{"formula": "Co-Ga-Al compound Co2GaAl", "sg": "No. 225", "xc": "r2SCAN", "density [g/cm³]": 7.75, "energy above competing phases [meV/atom]": 2, "cohesive energy [eV/atom]": 4.32, "states at Fermi level [per eV per atom]": 0.21}
{"formula": "Tc-Ni-Pd compound Tc23Ni6Pd15", "sg": "No. 6", "case": "neutral Ni vacancy defect, nickel-rich environment", "xc": "r2SCAN", "defect formation energy [eV]": 2.72}
{"formula": "Cs2LiSiSe", "sg": "No. 111", "xc": "r²SCAN+rVV10", "volume [Å³/atom]": 32.9}
{"formula": "CsCuUTeSe2", "sg": "No. 63", "xc": "r²SCAN+rVV10", "volume [Å³/atom]": 31.9}
{"formula": "barium zirconium sulfide Ba4ZrS6", "sg": "No. 167", "xc": "HSE06", "calculated band gap [eV]": 2.81}
{"formula": "copper titanium oxide Cu2Ti3O8", "sg": "No. 12", "xc": "r²SCAN+U+rVV10", "net moment [μB/atom]": 0.00}
{"formula": "La2NdCuAl2O9", "sg": "No. 74", "xc": "r2SCAN", "density [g/cm³]": 6.87, "energy above competing phases [meV/atom]": 14}
{"formula": "monoclinic AgSbS2", "sg": "No. 15", "xc": "r²SCAN+rVV10", "volume [Å³/atom]": 23.2, "observed": "volume 23.17 Å³/atom (diffraction)"}
{"formula": "LiNd3CuSn(SO4)4(TeO3)4", "sg": "No. 1", "xc": "r²SCAN+U", "remark": "4f moments left out; the magnetic order is undecided", "largest atomic moment [μB]": 0.73, "magnetisation [T]": 0.02, "lead of parallel spins over the best other order [meV per magnetic atom]": 0.0}
{"formula": "WMoSe2S2", "sg": "No. 156", "xc": "r²SCAN+rVV10", "net moment [μB/atom]": 0.00}
{"formula": "GeB4O7", "sg": "No. 13", "xc": "r2SCAN", "density [g/cm³]": 2.56, "cohesive energy [eV/atom]": 6.33}
{"formula": "Li2Al2GeTe6", "sg": "No. 5", "xc": "r²SCAN+rVV10", "net moment [μB/atom]": 0.00}
{"formula": "La-Ir-Al compound La2Ir3Al9", "sg": "No. 63", "xc": "r2SCAN", "mean energy of a set of vacancies [eV]": 2.21}
{"formula": "NiAl2O4", "sg": "Imma", "case": "ion: O, by: vacancy, directions: 1", "xc": "r²SCAN+U (on a learned potential's structures, which DFT didn't relax again where its forces were small, with any size correction from that potential's own relaxations)", "remark": "here with no correction for the supercell's size", "migration barrier for O by vacancies along the easiest path [eV]": 1.54}
{"formula": "La-Pb-Bi compound LaPb6Bi", "sg": "No. 225", "xc": "r2SCAN", "density [g/cm³]": 10.63, "energy above competing phases [meV/atom]": 118, "cohesive energy [eV/atom]": 3.10, "states at Fermi level [per eV per atom]": 0.77}
{"formula": "Cu14MgO16", "sg": "P-1", "case": "(010) surface", "xc": "r²SCAN+U+rVV10", "surface energy [J/m2]": 1.19}
{"formula": "LiCu3SiTe2Se2", "sg": "No. 62", "case": "H interstitial", "xc": "r²SCAN, against HSE06's band edges", "defect's donor level, below the conduction-band bottom [eV]": 1.05, "defect's acceptor level, above the valence-band top [eV]": 0.31, "defect's deepest level, from the nearer band edge [eV]": 0.31, "formation energy of interstitial H⁺ at the valence-band top [eV]": 1.24}
{"formula": "Li2AgGaSiS5", "sg": "No. 4", "xc": "HSE06", "volume [Å³/atom]": 20.4}
{"formula": "Rh-Ag-Sn compound Rh3AgSn2", "sg": "No. 12", "xc": "r2SCAN", "shear modulus [GPa]": 55, "Young's modulus [GPa]": 149}
{"formula": "Ca17AuMo5ReO36", "sg": "No. 1", "xc": "r2SCAN", "net moment [μB/atom]": 0.00}
{"formula": "Si3N4", "sg": "P6/m", "xc": "r2SCAN", "volume [Å³/atom]": 12.2, "observed": "Si3N4 (P63/m): volume 10.42 Å³/atom (diffraction)"}
{"formula": "Sc6PbB10Bi", "sg": "No. 156", "xc": "r²SCAN+rVV10", "density [g/cm³]": 5.74, "energy above competing phases [meV/atom]": 84, "cohesive energy [eV/atom]": 6.00, "states at Fermi level [per eV per atom]": 0.38}
{"formula": "β-VTeO4", "xc": "r2SCAN", "bulk modulus [GPa]": 37}
{"formula": "Lu-Hf compound Lu2Hf3", "sg": "No. 11", "case": "(10-1) surface", "xc": "r2SCAN", "work function [eV]": 2.77}